First-principles data

PET-OMat-S (machine-learned potential) run on Co6ZrSiGe5 in P6mm, #183 finished: formation energy per atom = -0.36 eV atom⁻¹
MACE-MPA-0 (machine-learned potential) run on SnGe4C in P21 finished: formation energy per atom = 0.31 eV atom⁻¹
LDA run on W3AlC2 in P63/mmc (remark: doubtful: it includes the strain energy of another functional's geometry) finished: formation energy per atom = 0.06 eV atom⁻¹
PBE run on FeCoF4 in Cmmm, #65 finished: formation energy per atom = -1.80 eV atom⁻¹
PBE run on Nb3CN2 in P-3m1 (remark: doubtful: it includes the strain energy of another functional's geometry) finished: formation energy per atom = -0.87 eV atom⁻¹
PBEsol run on PtNi in P-3m1, #164 finished: formation energy per atom = 0.06 eV atom⁻¹ [experimental value: PtNi (P4/mmm): formation enthalpy = -19 kJ/mol, or -0.096 eV/atom (298 K, calorimetry)]
r²SCAN run on BaFe2SnO6 in P4/mmm (remark: doubtful: it includes the strain energy of another functional's geometry) finished: formation energy per atom = -1.71 eV atom⁻¹
MACE-MPA-0 (machine-learned potential) run on Mg2LiIr3In2 in P-4m2 finished: formation energy per atom = -0.31 eV atom⁻¹
SevenNet-0 (machine-learned potential) run on GaAlO3 in I4/mcm, #140 finished: formation energy per atom = -2.05 eV atom⁻¹
MACE-MPA-0 (machine-learned potential) run on CSi3O8 in R3m finished: formation energy per atom = -2.34 eV atom⁻¹
PBE run on In2GaSbAs2 in P3m1, #156 finished: formation energy per atom = -0.19 eV atom⁻¹
PET-OMat-S (machine-learned potential) run on Ga3PSb2 in P3m1, #156 finished: formation energy per atom = -0.17 eV atom⁻¹
PBE run on InCu2AuSn2 in I4mm, #107 finished: formation energy per atom = 0.00 eV atom⁻¹
vdW-DF2 run on LiHg5O3F5 in R3m, #160 finished: formation energy per atom = -1.40 eV atom⁻¹
WC run on Ge3Sn3N8 in Pm, #6 finished: formation energy per atom = 0.03 eV atom⁻¹
PBE+U run on K2CoSiO4 in Pc finished: formation energy per atom = -2.35 eV atom⁻¹